{"formula": "TiRh3", "sg": "Pm-3m, no. 221", "xc": "HSEsol", "cell volume per atom [Å3/atom]": 13, "measured": "volume 13.96 Å³/atom (diffraction)"}
{"formula": "K2SO4", "sg": "Pnma", "xc": "HSE06", "cell volume per atom [Å3/atom]": 16, "measured": "volume 15.52 Å³/atom (296 K, diffraction)"}
{"formula": "NaCl-type SrTe", "xc": "HSE06+D3", "elastic stiffness coefficient c33 [GPa]": 99.8, "elastic stiffness coefficient c44 [GPa]": 15.8, "elastic stiffness coefficient c66 [GPa]": 15.8}
{"formula": "gamma-Ge3N4", "case": "on the r2SCAN structure", "xc": "DD-r²SCANH with spin-orbit coupling", "calculated direct band gap [eV]": 3.82}
{"formula": "Os", "sg": "P6_3/mmc, no. 194", "xc": "HSE06", "effective isotropic shear modulus μ [GPa]": 305, "aggregate Young's modulus [GPa]": 749, "effective isotropic Poisson ratio": 0.227, "elastic stiffness coefficient c11 [GPa]": 838, "elastic stiffness coefficient c12 [GPa]": 248, "elastic stiffness coefficient c13 [GPa]": 249, "measured": "shear modulus 275.2 GPa (single crystal, Hill average of measured single-crystal constants), Young's modulus 620 GPa (hexagonal, 298 K), Poisson's ratio 0.25 (hcp, 298 K, annealed), C11 749.5 GPa (single crystal, 300 K), C12 229.9 GPa (single crystal, 300 K), C13 217.8 GPa (single crystal, 300 K)"}
{"formula": "YbCl2", "sg": "Pbca, no. 61", "xc": "r²SCAN+rVV10, corrected for spin-orbit coupling", "calculated direct band gap [eV]": 0.84}
{"formula": "U3Si", "sg": "I4/mcm, no. 140", "xc": "rev-vdW-DF2", "unit-cell edge length a [Å]": 5.980, "lattice parameter c [Å]": 8.520, "measured": "a = 6.02, c = 8.68 Å (tetragonal face-centered)"}
{"formula": "LaB4", "sg": "P4/mbm, no. 127", "xc": "rev-vdW-DF2", "cell volume per atom [Å3/atom]": 11, "measured": "volume 11.21 Å³/atom (diffraction)"}
{"formula": "W", "xc": "PBEsol", "longitudinal sound velocity [km/s]": 5.26, "transverse elastic wave velocity [km/s]": 2.86, "θ_Debye [K]": 379, "measured": "longitudinal speed of sound 5.22 km/s (polycrystal, 295 K), transverse speed of sound 2.9 km/s, Debye temperature 315 K (calorimetric, fit at T near theta/2)"}
{"formula": "Fe2B2O5", "sg": "P-1, no. 2", "xc": "r²SCAN", "calculated Eg [eV]": 0.8, "measured": "band gap 3.6 eV (absorption edge from diffuse reflectance)"}
{"formula": "SrGa2S4", "sg": "Fddd", "xc": "r²SCAN0", "formation energy per atom [eV/atom]": -1.5}
{"formula": "IrSe2", "sg": "Pnma, no. 62", "xc": "HSE06", "calculated Eg [eV]": 0.8, "measured": "optical gap 1.0 eV (300 K, direct, approximate)"}
{"formula": "RuGa2", "sg": "Fddd, no. 70", "xc": "LAK", "unit-cell edge length a [Å]": 4.781, "unit-cell parameter b [Å]": 8.326, "lattice parameter c [Å]": 8.778, "measured": "a = 8.19, c = 8.712 Å (orthorhombic TiSi2 type, ceramic, powder XRD, on the paper's own axes)"}
{"formula": "C15 ScIr2", "xc": "r²SCAN+D4", "unit-cell edge length a [Å]": 7.339, "measured": "a = 7.348 Å (diffraction)"}
{"formula": "LiI", "sg": "Fm-3m, no. 225", "xc": "PBE", "bulk modulus K [GPa]": 20, "measured": "bulk modulus 18.83 GPa (298 K, adiabatic)"}
{"formula": "thio-LISICON Li4GeS4", "xc": "r²SCAN+D4", "unit-cell edge length a [Å]": 13.994, "unit-cell parameter b [Å]": 7.707, "lattice parameter c [Å]": 6.137, "measured": "a = 14.034, b = 7.755, c = 6.15 Å (diffraction, on the paper's own axes)"}
{"formula": "LaB6", "sg": "Pm-3m, no. 221", "xc": "rev-vdW-DF2", "calculated Eg [eV]": 0.0}
{"formula": "K2AgVS4", "sg": "Fddd", "case": "on the r2SCAN+rVV10 structure", "xc": "G0W0 from PBE", "calculated Eg [eV]": 2.7}
{"formula": "MoPt2-type VPt2", "xc": "SCAN", "unit-cell edge length a [Å]": 2.699, "unit-cell parameter b [Å]": 3.808, "lattice parameter c [Å]": 8.295, "measured": "a = 2.724 Å (X-ray powder diffraction, on the paper's own axes)"}
{"formula": "TmNi2B2C", "sg": "I4/mmm", "xc": "rev-vdW-DF2", "longitudinal sound velocity [km/s]": 5.95, "transverse elastic wave velocity [km/s]": 3.01, "θ_Debye [K]": 452, "measured": "TmNi2B2C (phase not stated): Debye temperature 320 K (1.5 to 400 K, calorimetric, specific heat)"}
{"formula": "Eu", "sg": "Im-3m, no. 229", "xc": "B3LYP", "remark": "in the listed cell's axes, as a mean over any domains of the calculated Cmme structure", "elastic stiffness coefficient c11 [GPa]": 16.5, "elastic stiffness coefficient c12 [GPa]": 9.83, "elastic stiffness coefficient c13 [GPa]": 9.83, "elastic stiffness coefficient c33 [GPa]": 16.5, "elastic stiffness coefficient c44 [GPa]": 15.3, "elastic stiffness coefficient c66 [GPa]": 15.3}
{"formula": "Pb3O4", "sg": "P4_2/mbc, no. 135", "xc": "PBE0", "unit-cell edge length a [Å]": 8.939, "lattice parameter c [Å]": 6.605, "measured": "a = 8.8, c = 6.56 Å (minium)"}
{"formula": "tetragonal V5Si3", "xc": "AM05", "spin magnetic moment μS on the vanadium atom [μ_B]": 0.00}
{"formula": "Sn2P2Se6", "sg": "P2_1/c, no. 14", "xc": "PBE", "cell volume per atom [Å3/atom]": 27, "measured": "volume 25.25 Å³/atom (diffraction)"}